LaYB6C6 [No. 160], +2% biaxial (0001) strain at constant perpendicular cell length / DFT-PBEsol / density of states within about 0.4 eV of the Fermi level 0.200 states/eV per atom / energy relative to the unstrained cell 7.213 meV/atom / mean in-plane stress, positive in tension 5.932 GPa
SnSiGe2 [P3m1], P3m1 order with 100% unlike pairs / DFT-r2SCAN / density of states within about 0.4 eV of the Fermi level 0.075 states/eV per atom
AlB3As4 [No. 44] / GFN1-xTB (tight binding) (remark: doubtful: the average over energy may be far from the value at the Fermi level itself, and can even change the other way) / density of states within about 0.4 eV of the Fermi level 0.153 states/eV per atom
MnPd2Sb [P4/mmm], spins ferromagnetic / AM05 / density of states within about 0.4 eV of the Fermi level 0.665 states/eV per atom / spin polarisation near the Fermi level -11.13 % / largest spin moment on one atom 3.902 μB [experiment: MnPd2Sb (Fm-3m): ordered moment = 4.4 μB (for Mn, magnetic and neutron diffraction study)]
NiMn [No. 123], ε_[001] = -0.75%, uniaxial / DFT-PBEsol (remark: doubtful) / density of states within about 0.4 eV of the Fermi level 0.937 states/eV per atom
NbPt3S4Se4 [No. 10] / DFT-r2SCAN / density of states within about 0.4 eV of the Fermi level 0.294 states/eV per atom
CoPt [No. 194], ferromagnetic (10-10) sheets with alternating magnetization / DFT-PBEsol / density of states within about 0.4 eV of the Fermi level 1.734 states/eV per atom / largest spin moment on one atom 1.730 μB / energy relative to the ferromagnetic start 264.8 meV per Co atom [experiment: CoPt (P4/mmm): ordered moment = 1.7 μB (for Co, on a powder)]
TiHf2NbO8 [No. 3] / SCAN (remark: doubtful: the average over energy may be far from the value at the Fermi level itself, and can even change the other way) / density of states within about 0.4 eV of the Fermi level 0.228 states/eV per atom / spin polarisation near the Fermi level 82.10 %
Hf4Ti3N7 [No. 12], ε = +2% along [010], all other strain components zero / SCAN / density of states within about 0.4 eV of the Fermi level 0.382 states/eV per atom
MoCoB [No. 62], (010)-plane biaxial strain: +1% / DFT-PBE / density of states within about 0.4 eV of the Fermi level 0.575 states/eV per atom / energy relative to the unstrained cell 2.989 meV/atom / mean in-plane stress, positive in tension 4.622 GPa
Nb2CN [No. 74] / DFT-PBE / density of states within about 0.4 eV of the Fermi level 0.435 states/eV per atom / energy relative to the P4/nmm order -15.54 meV/atom
TiCoNi2Si8 [No. 65] / DFT-PBEsol / density of states within about 0.4 eV of the Fermi level 0.377 states/eV per atom